Relaxed structures from a DFT study of Mg on Si's site in Si3N4 (P31c)

They can include metastable forms and reference structures, such as a clean host or a free molecule. Learned potentials proposed many of the starting structures, and made any amorphous part.

A periodic cell (MgN48Si35), relaxed in HSE06 with forces of up to 0.22 eV/Å left:
84
Lattice="3.8763 -6.7139 5.6197 -7.7525 0 5.6197 -3.8763 -6.7139 -5.6197" pbc="T T T"
N -3.881 -6.726 -3.939
N -2.641 -8.839 -2.608
N -6.326 -6.705 -2.578
N -2.624 -4.617 -2.582
N -1.615 -11.146 -1.301
N -5.056 -9.318 -1.289
N -8.796 -6.416 -1.282
N -1.033 -6.402 -1.275
N -1.171 -2.612 -1.269
Si -3.583 -8.435 -1.232
N -5.534 -4.457 -1.238
N -3.865 -6.74 -1.054
Si -5.513 -6.163 -1.138
Si -2.553 -5.587 -1.134
Si -1.288 -10.068 -0.005
Si -6.194 -9.606 -0.006
Si -8.012 -7.28 -0.01
Si -0.173 -7.22 0.01
Si -5.254 -3.238 -0.028
Si -2.33 -2.864 -0.007
N -2.651 -8.984 0.112
N -6.376 -6.766 0.21
N -2.698 -4.548 0.219
N -1.167 -10.846 1.547
N -5.557 -9.036 1.526
N -8.801 -7.003 1.519
N -0.857 -6.873 1.477
N -5.048 -3.974 1.542
N -1.692 -2.308 1.524
Si -10.313 -7.836 1.629
Si -5.601 -7.306 1.645
Si -3.606 -4.897 1.65
Si -1.64 -0.576 1.644
Si 0.31 -11.738 1.659
N -4.042 -6.569 1.665
Mg -2.5 -7.8 1.759
N -3.874 -11.22 2.504
N -7.765 -4.463 2.5
N 0.036 -4.429 2.547
Si -4.099 -12.892 2.813
Si -5.203 -10.162 2.82
Si -8.012 -6.144 2.809
Si -0.168 -6.132 2.781
Si -6.202 -3.793 2.806
Si 1.611 -3.82 2.82
Si -9.113 -3.432 2.82
Si -1.336 -3.435 2.794
Si -2.3 -10.579 2.862
N -6.497 -11.32 3.015
N -6.387 -6.704 3.029
N 1.47 -6.666 3.016
N -2.627 -4.571 3.017
N -6.558 -2.118 3.048
N -2.637 -8.994 3.21
N -3.858 -6.725 4.311
N -0.997 -6.377 4.324
N -5.566 -4.403 4.32
N -5.077 -9.334 4.352
Si 2.272 -6.152 4.445
Si -5.495 -6.137 4.401
Si -2.532 -5.591 4.414
Si -6.439 -12.295 4.451
Si -3.569 -8.468 4.467
Si -7.446 -1.704 4.462
N -7.784 -8.933 5.318
N -0.016 -8.929 5.282
N -3.89 -2.249 5.307
Si -6.209 -9.585 5.63
Si -0.225 -7.248 5.604
Si -5.232 -3.292 5.612
N -6.578 -11.279 5.839
N -6.247 -6.774 5.78
N 1.428 -6.742 5.828
N -2.675 -4.585 5.811
N -6.507 -2.126 5.838
N -2.669 -8.825 5.882
N -5.025 -4.099 7.143
N -5.582 -9.03 7.163
Si -5.494 -7.293 7.246
N -1.018 -7.029 7.151
N -3.861 -6.711 7.234
Si -3.551 -5.014 7.249
Si -2.551 -7.834 7.276
N -3.858 -6.722 10.094
